DFT results

Calculations on AlB4N4P (space group R3m, no. 160) (+0.75% biaxial strain in the (0001) plane) with PBE yield a volume per atom of 8.1 A^3/atom. Calculations on Zn6HgMgS8 (space group P3m1, no. 156) with PBE+D3(BJ) yield a mh* (harmonic average over directions) of 0.538 mₑ. With HSE06, we obtain for TaTe4 (space group P4/mcc, no. 124) a computed band-gap energy of 0.00 eV. In experiments on TaTe4 (P4/mcc), the band gap is 0 eV (metallic, no gap). With SevenNet-l3i5 (machine-learned potential), we obtain for Ru2CoSi6 (space group P-3m1, no. 164) an elastic stiffness constant C11 of 152.0 GPa, an elastic stiffness constant C12 of 133.9 GPa, an elastic stiffness constant C13 of 147.9 GPa, an elastic stiffness constant C33 of 282.0 GPa and an elastic stiffness constant C44 of 70.81 GPa. Calculations on SiC (space group P-6m2, no. 187) (started as P-6m2) with GFN1-xTB (tight binding) yield a modulus of rigidity (Hill average) of 34.84 GPa, an isotropic Young's modulus in the Voigt–Reuss–Hill (VRH) scheme of 91.14 GPa, an elastic stiffness constant C11 of 426.8 GPa, an elastic stiffness constant C12 of 191.9 GPa and an elastic stiffness constant C13 of 4.34 GPa. In experiments on SiC (phase not stated), the Young's modulus is 470 GPa (whisker). In experiments on SiC (α, P63mc), the shear modulus is 191 GPa (polycrystal, dynamic resonance). Calculations on TaHfB2 (space group P4/mmm, no. 123) with PBEsol yield a B0 of 224 GPa. With PET-OMat-S (machine-learned potential), we obtain for Ba2SrIrO6 (space group Fm-3m) (-3% uniaxial strain along [001]) (remark: not the ground state) a volume per atom of 15.9 A^3/atom. In the lab, unstrained Ba2SrIrO6 (R-3m) shows a volume of 15.63 Å³/atom (298 K, diffraction). Calculations on Bi7Sb (space group R3m, no. 160) (-2% uniaxial strain along [0001]) with PBE yield a lattice constant a of 9.155 Å, a c-axis length of 11.90 Å, a mass density of 9.138 g/cm³, an average nearest-neighbor distance of 3.069 Å, a minimum first-shell coordination distance d_min of Bi of 3.033 Å and a distance from Bi to its farthest first-shell neighbor of 3.105 Å. With PBE, we obtain for Si2CGe (space group Pmn21, no. 31) a volume per atom of 15.1 A^3/atom. Calculations on ZnBaOSe (space group Pm, no. 6) with PBE yield a volume per atom of 23.2 A^3/atom. With SCAN, we obtain for a sheet of PbBi2Se4 (+2% uniaxial strain in its plane, at right angles to a shortest lattice vector) an ionization potential of 6.13 eV. Calculations on Nb3Mo3CoAg (space group R3) (+1.5% biaxial strain in the (0001) plane) with PBE yield a volume per atom of 16.4 A^3/atom. Calculations on fcc Cu with SevenNet-l3i5 (machine-learned potential) yield a volume per atom of 11.8 A^3/atom. In the lab, it shows a volume of 11.49 Å³/atom (180 K, diffraction). With PBEsol, we obtain for CO2 (space group P6222, no. 180) (at 3 GPa) a volume per atom of 8.0 A^3/atom. Experiment gives CO2 (Pa-3) at ambient pressure a volume of 14.82 Å³/atom (150 K, diffraction). Calculations on cinnabar (HgS) (space group P3221, no. 154) with PET-OMat-S (machine-learned potential) (remark: doubtful: it includes the strain energy of another functional's geometry) yield a heat of formation of -0.11 eV per atom. Measurements on it find a formation enthalpy of -58.2 kJ/mol (α (cinnabar), 298 K). Calculations on HfZn2SiO6 (space group P21/c, no. 14) with r²SCAN yield a conduction-band effective mass of 0.36 mₑ.